DFT results

## La2ZnGe (lanthanum zinc germanide) in Fm-3m, cubic, La-site K, on 1 of 16 sublattice sites
GGA-PBEsol results
electronic DOS in a window of about ±0.4 eV centered on the Fermi energy: 0.706 states/eV per atom

## SrCu2SnSb2 (strontium copper tin antimonide) in P-3m1, trigonal, neutral Sb vacancy, cell size N_atoms = 24
GGA-PBEsol results
electronic DOS in a window of about ±0.4 eV centered on the Fermi energy: 0.376 states/eV per atom

## La3CoBi intermetallic in R-3m, rhombohedral, Bi-site Si, on 1 of 7 sublattice sites
LDA results
remark: doubtful: it includes the strain energy of another functional's geometry
ΔE_sub: 1.61 eV

## Ba6Os2N6O in R-3
GGA-PBEsol results
ΔHf: -0.86 eV atom⁻¹

## Y4N3 in Pm-3m, O substituting for N, 1 in 24
r2SCAN-L results
remark: doubtful
electronic DOS in a window of about ±0.4 eV centered on the Fermi energy: 0.371 states/eV per atom

## Cs2TeCl4Br2 in I4/mmm, tetragonal
r²SCAN results
cell volume per atom: 34.5 Å3/atom

## Hf2V3Rh intermetallic in R-3m, rhombohedral, neutral vanadium vacancy, supercell size: 24 atoms, reference: pure elements
GGA-PBEsol results
formation energy: 2.82 eV

## MnAuO3 (manganese gold oxide) in P-1, triclinic, O-site H (next to 1 Au and 2 Mn), on 1 of 18 sublattice sites
GW (G0W0@r2SCAN) results
remark: not the ground state
calculated maximum gap around the Fermi energy: 1.551 eV
calculated occupied-unoccupied gap: 1.551 eV

## Ni3In2Se2 (nickel indium selenide) in R-3m, rhombohedral, Se-site N, on 1 of 8 sublattice sites
PBEsol+DMFT results
largest long-lived d-shell local moment in the paramagnetic state: 0.079 μ_B
largest instantaneous d-electron local moment: 1.023 μ_B

## TiPd5Sb (titanium palladium antimonide) in P4/mmm, tetragonal, Sb-site Cd, on 1 of 4 sublattice sites
HISS results
electronic DOS in a window of about ±0.4 eV centered on the Fermi energy: 0.276 states/eV per atom

## Mg2BN2Br in C2/c, (010) surface, 9.9 Å film
HSE06 results
mean distance to the closest neighbouring atom: 1.760 Å
slab thickness between the outermost nuclei: 8.657 Å
minimum distance between any two atoms: 1.329 Å

## alpha-PbO in P4/nmm, Cr substituting for Pb, 1 in 16
rVV10 results
remark: doubtful: the cell isn't fully relaxed
net μ_spin per cell: 4 μ_B
largest local magnetic moment (spin contribution): 2.911 μ_B

## NbCoB2 in Pnma
r²SCAN results
unit-cell parameter a: 5.912 Å
b: 3.155 Å
cell parameter along the c axis: 8.134 Å
observed: a = 6.057, b = 3.127, c = 8.215 Å (diffraction, on the paper's own axes)

## NaHSe in Ama2, orthorhombic, Se-site As, on 1 of 16 sublattice sites
LDA results
remark: doubtful
calculated maximum gap around the Fermi energy: 1.444 eV

## In2Al4P5Sb in P3m1, neutral Al interstitial, 36-atom cell, from the pure elements
r²SCAN results
formation energy: 3.27 eV

## Cd4SSe2Te in I-42m, (100) surface, 6.1 Å film
r²SCAN results
surface energy: 0.38 J/m^2

## Ba2NiB2O6 in C2/m, monoclinic
GGA-PBEsol results
net magnetization: 0.18 Bohr magnetons per atom

## Ba2SiGeN4 in I-4, tetragonal
HSE06 results
energy at which optical absorption first reaches 10 per micrometre: 4.230 eV
reflectance R at λ = 589 nm: 15.51 %
n(589 nm): 2.300
extinction coefficient κ (λ = 589 nm): 0.000
n(193 nm): 2.684
extinction coefficient κ (λ = 193 nm): 1.055

## A15 Mo3Pt
AM05 results
remark: doubtful: it includes the strain energy of another functional's geometry
ΔHf: -0.13 eV atom⁻¹

## Mg4NiAu2 intermetallic in R-3m, rhombohedral, (10-10)-oriented surface, 6.4 Å thin film
HSEsol results
electronic DOS in a window of about ±0.2 eV centered on the Fermi energy: 0.341 states/eV per atom

## Hf4Ir3Cu intermetallic in Pmm2, orthorhombic, neutral Ir vacancy (site 1 of 3), cell size N_atoms = 32
TM results
electronic DOS in a window of about ±0.4 eV centered on the Fermi energy: 0.655 states/eV per atom

## hexagonal Y2O3 in P-3m1, trigonal, Y-site Rh, on 1 of 12 sublattice sites
r²SCAN results
ΔE_sub: 8.63 eV

## As2OS2 in P1, triclinic, neutral As vacancy (site 4 of 4), cell size N_atoms = 30
r2SCAN+D3(BJ) results
net μ_spin per cell: 1 μ_B
largest local magnetic moment (spin contribution): 0.134 μ_B

## PtNi6Sn intermetallic in P-6m2, hexagonal, neutral Ni vacancy (site 2 of 2), cell size N_atoms = 24
r2SCAN+rVV10 results
electronic DOS in a window of about ±0.4 eV centered on the Fermi energy: 1.063 states/eV per atom
spin polarisation near the Fermi level: -53.74 %
net μ_spin per cell: 9.633 μ_B
largest local magnetic moment (spin contribution): 0.618 μ_B

## MgCu2SiSe3Te in Cm, (010) surface, 8.2 Å film
HISS results
calculated minimum direct band gap: 2.947 eV

## Ca2AgO6At in R3, rhombohedral, At-site Se, on 1 of 4 sublattice sites
HSE06 results
remark: doubtful: it includes the strain energy of another functional's geometry
ΔE_sub: 0.17 eV

## ordered Hf0.75Ti0.25Se2 in R-3m, rhombohedral
LDA results
electronic DOS in a window of about ±0.4 eV centered on the Fermi energy: 0.199 states/eV per atom

## Ag2SnTe3 (silver tin telluride) in Cc, monoclinic, neutral Sn self-interstitial, supercell size: 36 atoms, reference: pure elements
r²SCAN results
remark: doubtful: it includes the strain energy of another functional's geometry
formation energy: 1.11 eV

## 3R-AgInO2
r²SCAN results
unit-cell parameter a: 3.290 Å
cell parameter along the c axis: 18.96 Å
observed: a = 3.276, c = 18.875 Å (3-layer polytype, powder X-ray diffraction)

## RuRh8 in I4/mmm, (100) surface, 8.0 Å film
PET-OMat-S (machine-learned potential) results
surface energy: 2.35 J/m^2

## B3Si in Imma, Rh substituting for Si (site 1 of 2), 1 in 8
N12 results
remark: doubtful: the moment doesn't fit the electron count, so bands are partly filled on this k-mesh
net μ_spin per cell: 0.557 μ_B
largest local magnetic moment (spin contribution): 0.210 μ_B

## Ga2AlAs3 (gallium aluminum arsenide) in P3m1, trigonal, neutral Ga vacancy (site 1 of 4), cell size N_atoms = 36
r²SCAN results
remark: doubtful: the moment doesn't fit the electron count, so bands are partly filled on this k-mesh
net μ_spin per cell: 1.221 μ_B
largest local magnetic moment (spin contribution): 0.160 μ_B